DFT results

- Cu3Au-type Pd<sub>3</sub>Pu: OFR2 (remark: not the ground state; doubtful: the cell isn't fully relaxed) volume 17 Å³/atom [lab value: volume 17.17 Å³/atom (diffraction)]
- Cs<sub>2</sub>Cu<sub>2</sub>HfTe<sub>4</sub> in C222: MACE-MPA-0 (machine-learned potential) volume 36 Å³/atom
- AuBiO<sub>6</sub>Sr<sub>2</sub> in C2/m: GGA-PBEsol volume 15 Å³/atom
- C<sub>8</sub>H<sub>6</sub>IN in P-1: r2SCAN+D3(BJ) volume 12 Å³/atom
- Cd2Be3S5 in I-4m2: GGA-PBEsol volume 18 Å³/atom
- Au<sub>12</sub>SnZn<sub>3</sub> in P4/mmm: GGA-PBEsol volume 17 Å³/atom
- CrB-type BMo: HSE volume 10 Å³/atom [lab value: BMo (I41/amd): volume 10.23 Å³/atom (diffraction)]
- BiNiO<sub>3</sub> in R3c, -1% uniaxial strain along [0001]: PET-OMAD-S (machine-learned potential) volume 11 Å³/atom
- C<sub>2</sub>Si<sub>5</sub>Sn<sub>3</sub> in Cm, +2% uniaxial strain along [010]: SevenNet-0 (machine-learned potential) volume 20 Å³/atom
- BaSn3S4 in Cmmm: r²SCAN volume 27 Å³/atom
- Sc5PtAu4 in P4/mmm: PET-OMat-S (machine-learned potential) volume 19 Å³/atom
- Sc5PdGa4 in P4/mmm: PET-OMat-S (machine-learned potential) volume 19 Å³/atom
- 4H-Ag in P63/mmc, -2% uniaxial strain along [0001]: GGA-PBEsol volume 17 Å³/atom [lab value: unstrained Ag (P63/mmc): volume 18.04 Å³/atom (diffraction)]
- 2H-NbSe2 in P63/mmc: rev-vdW-DF2 (remark: doubtful: a label or description may not fit the structure that was computed) volume 22 Å³/atom [lab value: volume 21.44 Å³/atom (diffraction)]
- Cu<sub>3</sub>Se<sub>2</sub>Te<sub>2</sub>V in Cmm2, Cmm2 order: MACE-MPA-0 (machine-learned potential) volume 24 Å³/atom
- Mo<sub>2</sub>O<sub>7</sub>Y<sub>2</sub> pyrochlore, at 15 GPa: PET-OMat-S (machine-learned potential) volume 12 Å³/atom [lab value: Mo2O7Y2 (Fd-3m) at ambient pressure: volume 12.17 Å³/atom (diffraction)]
- LiNaAl2Se4 in Amm2: PET-OMAD-S (machine-learned potential) volume 25 Å³/atom
- Ga<sub>2</sub>S<sub>3</sub> in I4<sub>1</sub>md, +1% uniaxial strain along [001]: GGA-PBEsol volume 24 Å³/atom [lab value: unstrained Ga2S3 (Cc): volume 21.34 Å³/atom (294 K, diffraction)]
- CaGeO<sub>7</sub>SiTi in P1: r²SCAN volume 12 Å³/atom
- BIn<sub>3</sub>N<sub>2</sub>P<sub>2</sub> in P3m1: GGA-PBEsol volume 17 Å³/atom
- AgBiBr<sub>6</sub>Cs<sub>2</sub> in Fm-3m, +2.4% biaxial strain in the (001) plane: LDA volume 35 Å³/atom
- Ga<sub>3</sub>In<sub>5</sub>SSe<sub>7</sub> in P3m1, +0.8% biaxial strain in the (0001) plane: rev-vdW-DF2 volume 28 Å³/atom
- Ti2TaNbCo4Al4 in Cm, -1.5% biaxial strain in the (001) plane: GGA-PBEsol volume 13 Å³/atom
- Fe<sub>2</sub>Ni<sub>2</sub>Pt<sub>3</sub> in Cm: EAM (force field) volume 12 Å³/atom